First-principles data

* La6MoO12 (space group R-3, no. 148), +1.5% biaxial strain in the (10-10) plane, other dimensions held: PBEsol computed smallest direct gap 2.512 eV
* AgInAt4 (space group I-4), +1.6% biaxial strain in the (001) plane: r2SCAN0+SOC computed smallest direct gap 2.136 eV
* LaLu3N2Se2F2 (space group Cm, no. 8), +0.5% biaxial strain in the (010) plane: PBEsol computed smallest direct gap 1.779 eV
* InCdGaF6 (space group P312, no. 149), +3.6% biaxial strain in the (0001) plane: r2SCAN computed smallest direct gap 2.993 eV
* ordered Mg0.75Zn0.25O (space group C2/m, no. 12), +0.75% biaxial strain in the (100) plane: HSEsol computed smallest direct gap 5.378 eV
* Ag2ZnSiSe2S2 (space group C2, no. 5): optB86b-vdW computed smallest direct gap 1.266 eV
* Na2LiSbSe4 (space group I-4), on the lattice of Na2LiPSe4: AM05 computed smallest direct gap 1.261 eV
* Ca3MgO4 (space group Cmmm, no. 65), +0.8% uniaxial strain along [001]: HSE06 computed smallest direct gap 5.611 eV
* SrPdF6 (space group Fm-3m, no. 225), +2% biaxial strain in the (001) plane: r2SCAN computed smallest direct gap 2.617 eV
* CaMgS2 (space group P4/mmm): r2SCAN computed smallest direct gap 2.982 eV
* ordered In0.25Al0.75As0.25Sb0.75 (space group R3m, no. 160): CAM-B3LYP+SOC computed smallest direct gap 3.487 eV
* ordered ZnS0.25Se0.25Te0.5 (space group I-42m, no. 121): HSE06 computed smallest direct gap 1.950 eV, hole mass (harmonic mean over directions) 0.280 m_e
* SrYAgTe3 (space group Cmcm, no. 63), on the lattice of BaYAgTe3: LDA computed smallest direct gap 0.990 eV
* Ga4NAs2Sb (space group I-42m, no. 121), at 0.5 GPa: TASK computed smallest direct gap 1.010 eV
* MgSc2HfN4 (space group P2/m, no. 10), +2% uniaxial strain along [100]: HISS+SOC computed smallest direct gap 1.198 eV, energy relative to the unstrained cell 5.778 meV/atom, uniaxial stress, positive in tension 8.200 GPa
* gallium(III) sulfide (space group Imm2, no. 44): PBE0 computed smallest direct gap 3.449 eV; vs measured: Ga2S3 (monoclinic, Cc): band gap 3.05 eV (single crystal, 300 K, thermoreflectance)
* Mg5TeSe4 (space group Immm): r2SCAN computed smallest direct gap 1.534 eV
* ordered AlP0.25As0.5Sb0.25 (space group R3m, no. 160), +1% uniaxial strain along [0001]: r2SCAN computed smallest direct gap 1.083 eV
* Lu3ScS8 (space group P1, no. 1), on the lattice of YLu3S8: DSH computed smallest direct gap 3.384 eV
* barium zinc oxysulfide (space group Cmcm, no. 63): DSH computed smallest direct gap 4.416 eV
* ZnAl2GeO6 (space group R3, no. 146), on the lattice of ZnAl2SnO6: DD-r2SCANH computed smallest direct gap 6.420 eV
* bismuth stannate (space group C2/m, no. 12), at 12 GPa: DSH computed smallest direct gap 3.173 eV
* chalcopyrite silver indium sulfide (space group I-42d, no. 122): B3LYP computed smallest direct gap 1.704 eV; vs measured: band gap 1.87 eV (300 K)
* Ba6HfO8 (space group Fm-3m): GW (G0W0 from r2SCAN) computed smallest direct gap 3.741 eV
* LiRhF4 (space group Cmmm): SCAN computed smallest direct gap 2.151 eV
* ordered BeZnTe0.5Se1.5 (space group Pm, no. 6), +2% biaxial strain in the (100) plane: HSE12 computed smallest direct gap 2.587 eV, energy relative to the unstrained cell 7.490 meV/atom, mean in-plane stress, positive in tension 2.736 GPa
* CsCdTlCl6 (space group P312), +0.75% biaxial strain in the (0001) plane: r2SCAN50+SOC computed smallest direct gap 6.499 eV
* tin(II) bromide (space group C2/m, no. 12): mBEEF computed smallest direct gap 2.508 eV; vs measured: SnBr2 (Pnma): band gap 3.4 eV (powder, 300 K, diffuse reflectance)
* HfSn4S6Se4 (space group P3m1, no. 156), -1.5% biaxial strain in the (0001) plane: HSE06+D3(BJ) computed smallest direct gap 1.828 eV
* ordered Mg1.5Zn0.5SnO4 (space group P-3m1, no. 164): DSH computed smallest direct gap 4.915 eV
* ullmannite-type IrBiSe: HSE06 computed smallest direct gap 1.619 eV
* LuZnAsO (space group R-3m, no. 166): r2SCAN+D3(BJ) computed smallest direct gap 0.857 eV